DFT results

Crystal	Space group	System	Functional	Calculated band gap [eV]	experimental value
RhPt2	I41/amd, #141	(001) surface, 17.4 Å film	DFT-PBEsol	0.0	-
ordered In0.2Al0.8N	I4/m, #87	-	r2SCAN+rVV10	4.2	In0.2Al0.8N (alloy, P63mc): band gap 4.24 eV (film, along c, 300 K, spectroscopic ellipsometry)
AgCu2AsSe3S	Cm, #8	-	DFT-PBEsol	0.0	-
ordered Cd0.75Zn0.25Te	I-42m, #121	-	DSH	1.9	-
half-Heusler TiIrAs	-	(110) surface, 10.4 Å film	DFT-HSE06	0.5	-
V2MoGe2	P4/mbm, #127	-	DFT (LDA)	0.0	-
PdNb2Te5Se	Cm, #8	-	HISS	0.0	-
HfTi3C2N2	P4mm, #99	(110) surface, 6.5 Å film	DFT-HSE06	0.0	-